Calculated properties

formula & space group & system & experiment & functional & result \\
\hline
CoNiSi2 & Pmn21 & under -1.5% of biaxial strain in the (100) plane (on the ordered crystal's own axes) & - & r2SCAN meta-GGA & DOS within ~0.4 eV of EF 0.275 states/eV per atom \\
ordered Ge₀.₅Si₄.₅C₂ & Cm & neutral C vacancy (site 1 of 4), 42-site supercell & - & DFT (PBEsol) & DOS within ~0.4 eV of EF 0.153 states/eV per atom \\
In4 N1 Sb3 & P-4m2 & Cd-on-In substitution (next to 2 N), 12.5% Cd doping & - & revPBE & DOS within ~0.4 eV of EF 0.261 states/eV per atom \\
NbMoAl10 & P312 & - & - & DFT (PBEsol) & DOS within ~0.4 eV of EF 0.427 states/eV per atom \\
Mo1 Si6 Ta1 W1 & Cm & - & - & DFT (PBEsol) & DOS within ~0.4 eV of EF 0.228 states/eV per atom \\
delta-Al₃Ni₂ & - & neutral Ni vacancy, 30-site supercell & - & DFT (PBEsol) & DOS within ~0.4 eV of EF 0.298 states/eV per atom \\
β-tin-type InSb & I-4m2 & under -1% of biaxial strain in the (001) plane & - & SCAN & DOS within ~0.4 eV of EF 0.388 states/eV per atom \\
orthorhombic TiNiSi & - & Sn-on-Si substitution, on 1 of 8 sublattice sites & - & DFT (PBEsol) & DOS within ~0.4 eV of EF 0.570 states/eV per atom \\
Li4 Nb3 Ti1 & R-3m & ε_biaxial = -1%, strain plane (111) & - & DFT (PBE) & DOS within ~0.4 eV of EF 0.635 states/eV per atom \\
C1 Ge5 Si6 & Cm & Ga-on-Si substitution (site 3 of 6), on 1 of 18 sublattice sites & - & DFT (PBEsol) & DOS within ~0.4 eV of EF 0.115 states/eV per atom \\
B6 Co21 Mn2 & Fm-3m & neutral Mn self-interstitial, 29-site supercell & - & DFT (PBEsol) & DOS within ~0.4 eV of EF 1.033 states/eV per atom; spin polarization P close to the Fermi level -30.92 %; max. atomic spin moment ms 2.402 μB \\
δ-titanium mononitride & - & O-on-N substitution, on 1 of 16 sublattice sites & - & DFT (PBE) & DOS within ~0.4 eV of EF 0.404 states/eV per atom \\
Al1 Cu6 Sn1 & Pmm2 & - & - & WC & DOS within ~0.4 eV of EF 0.292 states/eV per atom \\
Al2 Ni3 Ti3 & Pm & Cu-on-Ni substitution (site 2 of 3), 16.7% Cu doping & - & r2SCAN meta-GGA & DOS within ~0.4 eV of EF 0.882 states/eV per atom \\
Al2 As3 Ga1 Mg1 Mn6 & P-6m2 & - & - & LAK & DOS within ~0.4 eV of EF 0.475 states/eV per atom; spin polarization P close to the Fermi level -15.79 %; max. atomic spin moment ms 2.691 μB \\
Co3Sn2S2 & R-3m & - & ordered moment = 0.3 μB (rhombohedral shandite, for Co, earlier transport measurements as cited) & revPBE & DOS within ~0.4 eV of EF 0.521 states/eV per atom; spin polarization P close to the Fermi level 20.94 %; max. atomic spin moment ms 0.333 μB \\